Calculated properties

formula & space group & system & experiment & method & remark & result \\
\hline
hexagonal La2O3 & P-3m1 & - & band gap 6.0 eV & GW (G0W0@PBE) & - & computed band gap 5.66 eV \\
Sr2RuNbO6 & I4/m & - & - & GGA-PBE & - & volume 12.8 Å³/atom \\
InAlN2 & Pmn21 & - & - & SevenNet-l3i5 (machine-learned potential) & - & lowest optical phonon at the zone centre (negative if imaginary) 103.3 cm⁻¹ \\
InSbTe3 & - & two-dimensional crystal, -2% uniaxial strain along a shortest lattice vector & - & GGA-PBE & doubtful: the cells may differ in a second way, such as a distortion that only some of them made, so their differences needn't come from the stated change & ionization energy 4.95 eV \\
copper(II) chloride (CuCl2) & - & two-dimensional crystal, +0.5% biaxial strain in its plane & - & r²SCAN & - & density of states within about 0.2 eV of the Fermi level 1.114 states/eV per atom; largest spin moment on one atom 0.000 μB \\
L12 Pt3Mn & Pm-3m & spins ferromagnetic & Pt3Mn (Pm-3m): volume 14.80 Å³/atom (diffraction) & GGA-PBE & - & volume 15.1 Å³/atom \\
B1 indium nitride & - & - & InN (P63mc): volume 15.39 Å³/atom (diffraction) & WC & - & volume 12.7 Å³/atom \\
cubic Li5PO & F-43m & - & - & r²SCAN & - & hole mass (harmonic mean over directions) 0.412 m_e \\
pyrite-type CdSe2 & Pa-3 & - & - & GGA-PBE & - & mean electron mass 0.42 m_e \\
trigonal MnTaPSb & P3m1 & at 2 GPa & - & MACE-MPA-0 (machine-learned potential) & - & volume 16.7 Å³/atom \\
monoclinic lithium cuprate (Li2CuO2) & C2/m & - & Li2CuO2 (Immm): volume 9.80 Å³/atom (diffraction) & LDA & - & volume 9.3 Å³/atom \\
hexagonal WMoTe4 & P-6m2 & +3% biaxial strain in the (0001) plane & - & HSE06@PBE & - & computed smallest direct gap 1.221 eV \\
tetragonal In2GaP3 & I-4m2 & -2% biaxial strain in the (110) plane & - & GGA-PBEsol & - & lattice constant a 4.048 Å; lattice constant c 16.91 Å; density 4.705 g/cm³; mean distance to the nearest neighbour 2.445 Å; shortest distance from Ga to its first shell of neighbours 2.381 Å; longest distance from Ga to its first shell of neighbours 2.381 Å \\
orthorhombic SnSi3O8 & Fmm2 & at 1 GPa & - & LDA & - & computed smallest direct gap 3.309 eV \\
trigonal HfZrSnO6 & P3m1 & at 15 GPa & - & HSE & - & computed smallest direct gap 4.818 eV \\
In3GaAl2N6 & P3m1 & - & - & GGA-PBE & - & hole mass (harmonic mean over directions) 0.324 m_e \\